DFT results

## CuAu-ordered In$_{0.5}$Ga$_{0.5}$Sb (space group No. 115)
PBE+D3(BJ) results
remark: without LO-TO splitting
highest zone-center phonon frequency: 201 cm-1

## hexagonal Li$_{3}$P
PBEsol results
remark: without LO-TO splitting
highest zone-center phonon frequency: 489 cm-1

## LaO$_{6}$Sc$_{2}$Y (space group No. 123)
r2SCAN results
remark: without LO-TO splitting
highest zone-center phonon frequency: 804 cm-1

## Ga$_{3}$Pd$_{4}$Si (space group No. 146)
PET-MAD-S 1.6 (machine-learned potential) results
remark: without LO-TO splitting
highest zone-center phonon frequency: 318 cm-1

## MgSSeZn (space group No. 156)
PBEsol results
remark: without LO-TO splitting
highest zone-center phonon frequency: 349 cm-1

## GeSi$_{2}$ (space group No. 12), under uniaxial strain of +1.2% in the [100] direction
Tersoff (force field) results
remark: without LO-TO splitting
highest zone-center phonon frequency: 523 cm-1

## Li2CO3 (space group P63/mcm)
MACE-MPA-0 (machine-learned potential) results
remark: without LO-TO splitting
highest zone-center phonon frequency: 1370 cm-1
experiment: Li2CO3 (C2/c): highest zone-centre phonon = 1468 cm⁻¹ (powder, ATR infrared spectroscopy)

## Co$_{2}$PdPt (space group No. 47)
SevenNet-0 (machine-learned potential) results
remark: without LO-TO splitting
highest zone-center phonon frequency: 180 cm-1